According to HSE06, the Ti_Mn defect in CrB-type BMn (1 out of 12) has a DOS near EF (about ±0.4 eV) of 0.293 states/eV per atom, a spin polarisation near the Fermi level of -12.25 %, a total spin moment ms of the cell of 33.73 Bohr magnetons and a largest single-site spin moment (m_max) of 3.400 Bohr magnetons.

At the HSE06 level, In substituting for Au in AuCuAl [Ama2] (1 in 12) shows a DOS near EF (about ±0.4 eV) of 0.203 states/eV per atom.

At the Hartree-Fock level, the Mg_Be defect (site 2 of 2) in monoclinic BeP2 (beryllium phosphide) [No. 15] (1 out of 8) shows a calculated largest energy gap near the Fermi level of 7.300 eV and a calculated HOMO-LUMO gap of 7.300 eV.

At the HSE06 level, the La_Ba defect in hexagonal BaHIS [No. 186] (1 out of 8) shows a calculated largest energy gap near the Fermi level of 4.579 eV and a calculated HOMO-LUMO gap of 0.000 eV.

At the r2SCANh level, Fe substituting for Cu in CuSiO3 [Pmma] (1 in 8) (remark: not the ground state; doubtful) shows a calculated largest energy gap near the Fermi level of 1.126 eV. In the lab, undoped CuSiO3 (dehydrated dioptase, R-3) shows a band gap of 3.52 eV (powder, 300 K, UV-VIS reflectance).

At the HSE06 level, the Pd_La[0] defect in trigonal BaLaPd2Sb2 (barium lanthanum palladium antimonide) [No. 164] (24-site supercell) (remark: doubtful) shows a DOS near EF (about ±0.4 eV) of 0.410 states/eV per atom.

According to HSE06+D3(BJ), the Ga_Te defect in orthorhombic S4SnTe [No. 31] (1 out of 4) (remark: doubtful) has a calculated largest energy gap near the Fermi level of 0.948 eV, a total spin moment ms of the cell of 0.000 Bohr magnetons and a largest single-site spin moment (m_max) of 0.000 Bohr magnetons.

According to HSE03, a (110)-oriented film of Ti-W-Ir compound Ti3WIr2 (thickness ≈ 9 Å, indexed as {110} in the underlying cubic cell, Co substituted for the outermost Ir) has a calculated bandgap of 0.00 eV.